Computed values

Calculations on ordered AlP₀.₂₅Sb₀.₅As₀.₂₅ [No. 8] with DFT-PBE yield a volume of 25.9 Å³/atom.
With DFT-r2SCAN, we obtain for a neutral Bi vacancy in rhombohedral BiFeO3 [R3c] (40-atom cell, from the pure elements) (remark: doubtful) a formation energy of 4.30 eV.
Calculations on the (10-10) surface of Sc₂Pb [No. 194] (d_slab = 4.4 Å) with DFT-PBE yield a mean distance to the nearest neighbour of 3.028 Å, a distance between the film's outermost nuclei of 3.057 Å and a shortest distance between two atoms of 2.979 Å.
Calculations on Y substituting for Sr (12-fold site) in Ruddlesden–Popper Sr3Ti2O7 [I4/mmm] (1 in 6) with LAK (remark: doubtful: it includes the strain energy of another functional's geometry) yield a substitution energy of 0.20 eV.
With DFT-PBEsol, we obtain for a neutral N-on-P antisite (site 1 of 3) in Al3NP2 [C222] (24-atom cell, from the pure elements) a formation energy of -0.66 eV.
Calculations on the neutral Al_Ga defect (site 3 of 4) in ordered In₀.₂₅Ga₀.₅Al₀.₂₅P [No. 160] (supercell of 48 atoms) with HSE06@PBE yield a calculated widest gap near the Fermi level of 1.727 eV and a calculated gap between filled and empty levels of 1.727 eV.
Calculations on the (110) surface of CoCuAl2 [Cmme] (6.4 Å film) with DFT-PBE yield a density of states within about 0.2 eV of the Fermi level of 0.663 states/eV per atom.
With r2SCAN+rVV10, we obtain for the neutral V_S defect in MoSSe [No. 187] (supercell of 24 atoms) a mean outward shift of the defect site's first shell of neighbours of -0.018 Å and a largest shift of a host atom of 0.060 Å.
Calculations on the (110) surface of fergusonite YNbO4 [C2/c] (14.4 Å film) with HSE06@PBE yield a calculated band gap of 5.49 eV. When bulk YNbO4 (monoclinic fergusonite, C2/c) is measured, the band gap is 4.56 eV (powder, 300 K, diffuse reflectance).
With DFT-PBEsol, we obtain for the (10-10) surface of Au₃CuSn₄ [No. 164] (d_slab = 11.1 Å) a work function of 4.41 eV.
With SCAN, we obtain for the (110) surface of ordered YSc₀.₅In₀.₅N₂ [No. 99] (d_slab = 9.5 Å) an electron affinity of 2.23 eV.
Calculations on the (110) surface of NaCl-type TlBr (d_slab = 18.6 Å) with HSE06@PBE yield an ionization energy of 5.69 eV.
With DFT-PBE, we obtain for EuAgAs [No. 194] a lattice constant a of 4.545 Å and a lattice constant c of 7.981 Å. As measured, it has a = 4.516, c = 8.107 Å (Ni2In type, single crystal, X-ray diffraction).
Calculations on NbWMoSi₆ [No. 42] with PW91 yield a density of states within about 0.2 eV of the Fermi level of 0.284 states/eV per atom.
Calculations on the P_C defect (site 2 of 5) in CsBC₇ [No. 38] (with 14.3% phosphorus) with PBE+D3(BJ) yield a calculated widest gap near the Fermi level of 0.313 eV and a calculated gap between filled and empty levels of 0.000 eV.
With DFT-PBEsol, we obtain for the (111) surface of Cu2O [Pn-3m] (9.8 Å film) an ionization energy of 4.86 eV. As measured, it has an ionisation energy of 5.54 eV (cuprite, simple cubic, (111) face, 300 K, photoemission with 6 eV laser light).